Simulation summary

Within r2SCAN+rVV10, WOI2 (Cmce, orthorhombic) is found to have a density ρ of 6.06 g/cm3, an energy above the lowest-energy combination of other phases of 128 meV per atom and an energy of cohesion of 4.34 eV per atom. Within r2SCAN meta-GGA, Mo2FeNi3Si3 (Pnma) is found to have a mean atomic volume of 12.3 Å³ per atom. TiGa2ZnO6 (P6_3mc, hexagonal) was studied in r2SCAN meta-GGA, where its density ρ equals 5.46 g/cm3, its energy above the lowest-energy combination of other phases equals 30 meV per atom and its energy of cohesion equals 5.26 eV per atom. Zr5GaBi (I4/mmm) was studied in r2SCAN meta-GGA, where its density ρ equals 7.93 g/cm3, its energy above the lowest-energy combination of other phases equals 81 meV per atom, its energy of cohesion equals 5.17 eV per atom and its N(E_F) equals 0.75 per eV per atom. Within r2SCAN meta-GGA, Sc2Mg2O5 (P2_1/c, monoclinic) is found to have a net magnetic moment μ of 0.00 μ_B/atom. Within HSE06+D3, trippkeite CuAs2O4 is found to have a theoretical bandgap energy of 3.55 eV. Within r2SCAN meta-GGA, Cs4Sb2IBr2Cl9 (I-4m2, tetragonal) is found to have an E_f of -1.52 eV per atom. BaZnSb2O5 (C2/c) was studied in r2SCAN meta-GGA, where its mean atomic volume equals 17.9 Å³ per atom. Nb2FeO7 (Cmmm, orthorhombic) was studied in r2SCAN+U+rVV10, where its largest local moment equals 3.02 Bohr magnetons, its μ_0M equals 0.00 T and its energy of the lowest non-ferromagnetic order relative to the ferromagnetic state equals -8 meV per magnetic atom. Within r2SCAN+U, NiSrP2O7 (P2_1/c, monoclinic) is found to have a mean atomic volume of 12.6 Å³ per atom. Measurements on it find a volume of 12.49 Å³/atom (diffraction). Within r2SCAN+U, TiMnO4 (Pmn2_1, orthorhombic) is found to have a shear modulus μ of 125 GPa and a Young modulus of 318 GPa. Within r2SCAN meta-GGA, Hf2SrBaN4 (P2_1/m, monoclinic) is found to have an energy above the lowest-energy combination of other phases of 1 meV per atom.